We ran PBE+D3(BJ) on Rb₂CdICl₃ (space group Immm) and found that its volume is 36 Å³ per atom.

We ran PBE on the (10-10) surface of PdNiSi (space group P-62m) (21.2 Å film) and found that its DOS near EF (about ±0.2 eV) is 0.290 states/eV per atom.

When neutral H in an interstitial position (Hᵢ) in ZnS (space group P4₂/mnm) (32-atom supercell, S-rich conditions) is calculated with PET-OMat-S+D3(BJ) (machine-learned potential), the energy of formation is 1.5 eV.

We ran PBE on V₂Mn (0001) (space group P3̄m1) (7.8-Å-thick slab) (remark: doubtful) and found that its E_surf is 2.8 J m-2.

When δ-GaSe (space group P6₃mc) is calculated with PBE+D3(BJ), the volume is 25 Å³ per atom. When GaSe (P63mc) is measured, the volume is 24.41 Å³/atom (diffraction).

We ran r2SCAN+D3(BJ) on LiAlPI (space group R3m) (remark: doubtful) and found that its DOS near EF (about ±0.2 eV) is 0.057 states/eV per atom.

We ran PET-MAD-S 1.6 (machine-learned potential) on Zn₃As₂P₄ (space group P4̄3m) and found that its bulk modulus B is 71 GPa.

When zincblende InSb (110) (space group F4̄3m) (4.6-Å-thick slab) is calculated with PBEsol, the ionization potential is 4.8 eV. In the lab, it shows an ionisation energy of 4.77 eV (single crystal, (110) face, photoelectric threshold).

When MgZnSSe (112̄0) (space group P3m1) (10.1-Å-thick slab) is calculated with PBE, the ionization potential is 6.0 eV.

We ran HSE06@PBE on RbGeCl₃ (space group P2₁/m) and found that its calculated band gap Eg is 4.5 eV. Measurements on it find an optical gap of 3.9 eV (powder, UV-visible absorption edge).

We ran PBE on LiGeTaO₅ (space group C2/c) and found that its calculated band gap Eg is 3.9 eV.

We ran HSE06 on ordered Ge₀.₅Si₂.₅N₄ (space group Pm) and found that its calculated maximum gap around the Fermi energy is 5.389 eV and its calculated E_LUMO − E_HOMO is 5.389 eV.